Calculated properties

According to HSEsol, cubic cobalt(II,III) oxide (remark: in its own antiferromagnetic order) has a net spin moment of 0.0 μB per atom.

According to rev-vdW-DF2, defect chalcopyrite mercury gallium selenide has a volume of 26 Å³/atom.

According to optB86b-vdW, triclinic TlInP<sub>2</sub>Se<sub>6</sub> (P-1, no. 2) has a ΔE<sub>f</sub> of -0.3 eV/atom.

According to GGA-PBEsol, cubic sodium bromate (P2<sub>1</sub>3, no. 198) has a bulk modulus of 29 GPa. Experimentally, it has a bulk modulus of 29.71 GPa (cubic, single crystal, 300 K, Hill average of single-crystal constants, adiabatic, ultrasonic pulse).

At the HSE06+D3 level, cubic lanthanum hexaboride (Pm-3m, no. 221) shows a theoretical band-gap energy of 0.0 eV.

According to rev-vdW-DF2, paramelaconite (Cu<sub>4</sub>O<sub>3</sub>) has an a-axis length of 5.867 angstrom and a c of 9.863 angstrom. As measured, it has a = 5.84, c = 9.93 Å (paramelaconite, tetragonal).

According to PBEsol+U, α-chromia (remark: on the crystal relaxed again in that, with a U of 2.8 eV on Cr) has an optical dielectric constant of 6.67. As measured, it has an electronic permittivity of 6.5 (square of refractive index).

At the vdW-DF-cx level, A15 Cr<sub>3</sub>Ga (Pm-3n, no. 223) shows a volume of 12 Å³/atom. In experiments on Cr3Ga (Pm-3n), the volume is 12.58 Å³/atom (diffraction).